Calculated properties

1. Sn3S4Se2 (space group P-3m1), P-3m1 order with 17% unlike pairs: PBE+D3(BJ) average volume per atom 23.4 Å³/atom
2. Cu2S (space group Cmcm): PBEsol+U average volume per atom 16.0 Å³/atom [measured: Cu2S (P43212): volume 15.02 Å³/atom (diffraction)]
3. anti-NiAs-type NbN, +1.6% uniaxial strain along [1-100]: MACE-MPA-0 (machine-learned potential) total energy per atom referenced to zero strain 3.508 meV per atom, longitudinal stress in uniaxial tension (+) or compression (−) 6.373 GPa
4. WGeSi (space group I4mm): PET-MAD-S 1.6 (machine-learned potential) c44 153.7 GPa
5. ordered Cs0.5Rb0.5Au (space group Fm-3m): PET-OMAD-S (machine-learned potential) Hill-averaged shear modulus G_H 8.20 GPa, Young's modulus (Voigt–Reuss–Hill average) 20.98 GPa, c11 23.97 GPa, c12 11.85 GPa, c44 10.03 GPa, polycrystalline Poisson's ratio ν (Hill average) 0.280
6. AuNiCd2Pb2 (space group F222): GGA-PBE average volume per atom 22.4 Å³/atom
7. BiBr3 (space group P21/c): DFT-LDA calculated band gap E_g 2.47 eV
8. Fe4Mn (space group Fmmm): GGA-PBEsol formation energy 0.03 eV atom⁻¹
9. TiSe2, sheet, on the lattice of TiS2: MS2 E_vac − E_VBM 5.74 eV
10. Ni5Au3 (space group I4/mmm), -1% biaxial strain in the (110) plane: GGA-PBE calculated band gap E_g 0.00 eV
11. KPb2PCl2 (space group P-6m2), at 8 GPa: PBE+D3(BJ) (remark: without LO-TO splitting) highest Γ-point phonon frequency 285 cm-1
12. TiO2(B), +1.2% uniaxial strain along [010]: GFN1-xTB (tight binding) (remark: doubtful) harmonic mean of the directional hole effective masses 4.629 m0 [measured: unstrained TiO2 (anatase, I41/amd): hole mass 0.8 m_e (298 K)]
13. HfMoN2 (space group P-6m2): PET-OMAD-S (machine-learned potential) bulk modulus B_0 240 GPa
14. LaYO3 (space group P3m1), +3% biaxial strain in the (0001) plane, other dimensions held: PET-MAD-S 1.6 (machine-learned potential) (remark: without LO-TO splitting) highest Γ-point phonon frequency 471 cm-1
15. TaSbO5 (space group I4mm), at 4.5 GPa: GGA-PBEsol calculated band gap E_g 2.03 eV
16. hcp Fe (space group P63/mmc): r²SCAN DOS near E_F (about ±0.2 eV) 1.126 states/eV per atom